Within LDA, ordered In<sub>0.5</sub>Ga<sub>0.5</sub>P<sub>0.75</sub>As<sub>0.25</sub> (space group Pmm2, no. 25) (+2% axial strain along [100] at fixed cross-section) is found to have a theoretical band gap of 0.44 eV.
ZnVO<sub>3</sub> (space group Cmcm, no. 63) was studied in vdW-DF (remark: doubtful: it includes the strain energy of another functional's geometry), where its formation energy equals -2.32 eV/atom.
Heusler VFe<sub>2</sub>Al (-4.5% strain applied along the [001] axis) was studied in PBEsol, where its density equals 7.193 g/cm³, its mean distance to the nearest neighbour equals 2.424 Å, its shortest distance from Al to its first shell of neighbours equals 2.424 Å, its longest distance from Al to its first shell of neighbours equals 2.424 Å and its mean transverse strain equals 1.107 %.
ordered W<sub>0.5</sub>Mo<sub>0.5</sub>Se<sub>3</sub> (space group P4mm, no. 99) was studied in WC, where its theoretical band gap equals 0.00 eV.
Pb2HfSnO6 (space group Fm-3m) (at 4.5 GPa) was studied in r²SCAN, where its volume equals 13.4 Å³/atom.
Within PBEsol+D3, BSb3As4 (space group Amm2) (on the lattice of BAl3As4) is found to have a density of states within about 0.2 eV of the Fermi level of 0.376 states/eV per atom.
Within r²SCAN, TiTaNb<sub>2</sub>N<sub>4</sub> (space group P3m1, no. 156) (under biaxial strain of +3% in the (0001) plane, other dimensions fixed) is found to have a density of states within about 0.2 eV of the Fermi level of 0.318 states/eV per atom, an energy relative to the unstrained cell of 44.50 meV/atom and a mean in-plane stress, positive in tension of 21.37 GPa.
Within PBE+U, NaV<sub>5</sub>Nb<sub>4</sub>O<sub>18</sub> (space group Cm, no. 8) is found to have a magnetic moment of 0.07 μB/atom.
ordered Si<sub>0.5</sub>Ge<sub>0.5</sub> (space group Cm, no. 8) (-1.5% strain applied along the [100] axis) was studied in HSE06@PBE (remark: doubtful: the step to a band edge, which was taken from another method's bands, may not hold here), where its theoretical band gap equals 0.77 eV. Measurements on Si0.5Ge0.5 (alloy, amorphous) find an optical gap of 1.43 eV (film, hydrogenated a-Si,Ge:H, about 50 at.% Ge, magnetron sputtered, Tauc plot).
ordered Mg<sub>0.2</sub>Zn<sub>0.8</sub>S (space group R3m, no. 160) (under biaxial strain of +3% in the (0001) plane, other dimensions fixed) was studied in PET-OMAD-S (machine-learned potential), where its energy relative to the unstrained cell equals 17.65 meV/atom and its mean in-plane stress, positive in tension equals 4.451 GPa.
LiPtGa<sub>2</sub> (space group Fm-3m, no. 225) was studied in PBE, where its density of states within about 0.2 eV of the Fermi level equals 0.232 states/eV per atom and its mean Fermi velocity equals 10.54 10⁵ m/s.
A sheet of WS2 was studied in PBEsol, where its hole mass (harmonic mean over directions) equals 0.407 m_e and its mean in-plane Young's modulus of the sheet equals 148.1 N/m.
ordered In<sub>0.5</sub>Ga<sub>0.5</sub>AlO<sub>3</sub> (space group Cm, no. 8) was studied in LDA, where its shortest distance from Al to its first shell of neighbours equals 1.741 Å and its longest distance from Al to its first shell of neighbours equals 2.074 Å.
Within PBEsol, CdNbSb2 (space group P3m1) is found to have a density of states within about 0.2 eV of the Fermi level of 0.933 states/eV per atom and a mean Fermi velocity of 2.417 10⁵ m/s.
Ti<sub>4</sub>Co<sub>5</sub>Ni (space group P4/mmm, no. 123) was studied in PBEsol, where its spin polarisation near the Fermi level equals -10.74 %.
Within r²SCAN, Ta<sub>2</sub>F (space group C2/m, no. 12) is found to have a density of states within about 0.2 eV of the Fermi level of 0.555 states/eV per atom and a mean Fermi velocity of 5.328 10⁵ m/s.
wurtzite indium phosphide (ε<sub>biax</sub> = +2% in the (0001) plane) was studied in PET-OMAD-S+D3(BJ) (machine-learned potential), where its energy relative to the unstrained cell equals 8.188 meV/atom and its mean in-plane stress, positive in tension equals 2.615 GPa.
Zn<sub>3</sub>InGaO<sub>6</sub> (space group R3m, no. 160) (+3% axial strain along [0001] at fixed cross-section) was studied in PBE, where its theoretical smallest direct gap equals 0.803 eV.
Te (space group C2/m) was studied in optB88-vdW, where its volume equals 34.1 Å³/atom. In the lab, Te (P3121) shows a volume of 33.94 Å³/atom (diffraction).
ordered HfS<sub>0.25</sub>Se<sub>1.5</sub>Te<sub>0.25</sub> (space group Pm, no. 6) (ε<sub>biax</sub> = +2.4% in the (001) plane) was studied in PBE+D3(BJ), where its volume equals 25.4 Å³/atom.
TiW2NbC4 (space group Pmm2) was studied in WC, where its volume equals 10.7 Å³/atom.
Within PBEsol, cuprite cuprous oxide (under biaxial strain of +2.4% in the (001) plane, other dimensions fixed) is found to have a lowest optical phonon at the zone centre (negative if imaginary) of 69.65 cm⁻¹.
cubic perovskite strontium titanate was studied in MACE-MPA-0 (machine-learned potential), where its shear modulus (Hill average) equals 108.3 GPa, its Young's modulus (Hill average) equals 269.0 GPa, its elastic constant C11 equals 313.9 GPa, its elastic constant C12 equals 103.9 GPa and its elastic constant C44 equals 110.5 GPa. Experiment gives it a shear modulus of 117 GPa (perovskite, isotropic aggregate value), a Young's modulus of 285 GPa, a C11 of 318 GPa (cubic, single crystal, 298 K), a C12 of 103 GPa (cubic perovskite) and a C44 of 127 GPa (cubic).
Within PET-MAD-S 1.6 (machine-learned potential), rubidium telluride (space group P6<sub>3</sub>/mmc, no. 194) (under 1.5 GPa) is found to have a volume of 38.6 Å³/atom.
ordered Sn<sub>0.5</sub>Si<sub>1.5</sub>GeC (space group Pmm2, no. 25) (ε<sub>biax</sub> = +3% in the (001) plane) was studied in LDA, where its density of states within about 0.2 eV of the Fermi level equals 0.243 states/eV per atom.
ordered Sn<sub>1.5</sub>Ge<sub>0.5</sub>C (space group P3m1, no. 156) was studied in PBEsol, where its volume equals 19.3 Å³/atom.
Within MS2, HfSnO<sub>4</sub> (space group Cmmm, no. 65) is found to have a lowest optical phonon at the zone centre (negative if imaginary) of 119.1 cm⁻¹.
Within PBEsol, TlGaSeTe (space group P4mm) (at 2 GPa) (remark: doubtful) is found to have a change in volume of -5.316 %.
MoFeNi2 (space group Pmmm) (+3% biaxial strain in the (001) plane) was studied in PBEsol, where its lattice constant a equals 2.619 Å, its lattice constant b equals 3.782 Å, its lattice constant c equals 4.927 Å, its density equals 9.159 g/cm³, its mean distance to the nearest neighbour equals 2.434 Å and its shortest distance from Fe to its first shell of neighbours equals 2.463 Å.
VSnSe4 (space group P-3m1) (+1.5% uniaxial strain along [11-20]) was studied in r²SCAN, where its magnetic moment equals 0.19 μB/atom.
ordered AgTa<sub>0.5</sub>Nb<sub>0.5</sub>S<sub>3</sub> (space group P4/m, no. 83) (under 6 GPa) was studied in r²SCAN, where its theoretical band gap equals 0.00 eV.
PbMgSSe (space group P4/mmm) was studied in r²SCAN, where its theoretical band gap equals 0.00 eV.